Simulation summary

compound	symmetry	case	method	remark	result	experiment
monoclinic Cd4SiS6	Cc, No. 9	H_i defect	r2SCAN+rVV10, against HSE06's band edges	-	donor ionization energy 0.07 eV; energy of the defect's acceptor level (E_VBM = 0) 2.51 eV; distance of the deepest charge transition level from the closer band edge 0.07 eV	-
orthorhombic Sr2CeO4	Pbam, No. 55	-	r2SCAN	-	net magnetic moment μ 0.0 μB per atom	-
Cs3C8	R-3m	-	r2SCAN+rVV10	-	formation energy from the elements -0.1 eV/atom	-
trigonal YOF	P-3m1, No. 164	-	HSE06	-	calculated energy gap 6.6 eV	YOF (R-3m): band gap 7.2 eV (powder)
tetragonal BaCN2(112) slab	-	-	r2SCAN+rVV10	-	E_surf 0.6 J/m²	-
rhombohedral PbMg(BO3)2	R-3, No. 148	-	HSE06+D3	-	cell volume per atom 10 Å3/atom	-
Bi2NF3	C2	(20-1) surface	r2SCAN+rVV10	perhaps lowered by a distortion	E_surf 0.4 J/m²	-
cubic NpAuPb	F-43m, No. 216	-	r2SCAN	-	maximum local magnetic moment 3.78 Bohr magnetons; magnetization 0.00 T; absolute spin polarisation at the Fermi level 0.0 %; ferromagnetic stabilization energy relative to the lowest competing magnetic order -19 meV per magnetic atom	-
orthorhombic BaSi2	Cmmm, No. 65	-	PBE	-	calculated energy gap 0.0 eV	BaSi2 (orthorhombic, BaSi2 type, Pnma): band gap 1.3 eV (300 K, indirect; one of two listed values)
UB2	P6/mmm	-	PBE	-	ρ_calc 13.02 g/cm^3; decomposition energy (negative if stable) -162 meV per atom; crystal binding energy relative to isolated atoms 6.85 eV/atom; electronic density of states at the Fermi level N(EF) 0.83 per eV per atom	density 12.87 g/cm³ (hexagonal), cohesive energy 430.3 kcal/mol, or 6.22 eV per atom (derived from formation enthalpy at 298 K)
orthorhombic Ca3PbS4	Pmmm, No. 47	-	r2SCAN (on a learned potential's structures, which DFT didn't relax again where its forces were small, with any size correction from that potential's own relaxations)	-	migration barrier for vacancy-mediated Ca diffusion 1.54 eV	-
NdNi2GeSi	I4mm	-	r2SCAN	-	ρ_calc 7.47 g/cm^3; decomposition energy (negative if stable) -2 meV per atom; electronic density of states at the Fermi level N(EF) 0.63 per eV per atom	-
RbYO2	R-3m	-	r2SCAN	-	formation energy from the elements -3.0 eV/atom	-
tetragonal MnCuAs	-	-	r2SCAN	-	ρ_calc 7.09 g/cm^3; decomposition energy (negative if stable) 54 meV per atom; crystal binding energy relative to isolated atoms 3.57 eV/atom; electronic density of states at the Fermi level N(EF) 0.13 per eV per atom	-
⅔ H + ⅓ Cl on the C face of 3C-SiC(111)	-	-	PBEsol	-	energy change upon grafting 0.283 eV per site	-
orthorhombic Cs3Ni2Ru4As6	Immm, No. 71	-	r2SCAN+rVV10	-	ρ_calc 6.59 g/cm^3; crystal binding energy relative to isolated atoms 4.37 eV/atom; electronic density of states at the Fermi level N(EF) 0.183 per eV per atom	-